First-principles data

scandium indium oxide (Sc3InO) [No. 221] by PBEsol (remark: without LO-TO splitting) → highest Γ-point phonon frequency 468 cm⁻¹
NbRh [P4/mmm], -0.8% biaxial strain in the (100) plane by PBEsol (remark: without LO-TO splitting) → highest Γ-point phonon frequency 226 cm⁻¹
Fe2Ni2Ga intermetallic [No. 166] by SevenNet-0 (machine-learned potential) (remark: without LO-TO splitting) → highest Γ-point phonon frequency 226 cm⁻¹
scandium indium aluminum nitride (Sc3In2Al2N7) [No. 166], (0001) in-plane biaxial strain of -1% by PET-OMat-S (machine-learned potential) (remark: without LO-TO splitting) → highest Γ-point phonon frequency 666 cm⁻¹
BiCaIO2 [No. 107] by HSE06 (remark: without LO-TO splitting) → highest Γ-point phonon frequency 449 cm⁻¹
BaAu2SiTe3Se [P1] by r2SCAN (remark: without LO-TO splitting) → highest Γ-point phonon frequency 384 cm⁻¹
AlAs3Ga3P [No. 156] by GFN1-xTB (tight binding) (remark: without LO-TO splitting) → highest Γ-point phonon frequency 340 cm⁻¹
Al2Ga3P2Sb3 [No. 160] by r2SCAN (remark: without LO-TO splitting) → highest Γ-point phonon frequency 423 cm⁻¹
cesium sodium silver fluoride (Cs2Na3AgF6) [No. 5] by r2SCAN (remark: without LO-TO splitting) → highest Γ-point phonon frequency 348 cm⁻¹
AlBiCl6 [P312] by SevenNet-0+D3(BJ) (machine-learned potential) (remark: without LO-TO splitting) → highest Γ-point phonon frequency 349 cm⁻¹
wurtzite GaAs [P63mc], +6.75% shear strain between [0001] and [11-20] by PBEsol (remark: without LO-TO splitting) → highest Γ-point phonon frequency 265 cm⁻¹; vs measured: GaAs (P63mc): highest zone-centre phonon 267 cm⁻¹ (nanostructure, Raman scattering at room temperature)
tantalum vanadium indium carbide (TaV3In2C2) [No. 156] by PET-MAD-S 1.6 (machine-learned potential) (remark: without LO-TO splitting) → highest Γ-point phonon frequency 665 cm⁻¹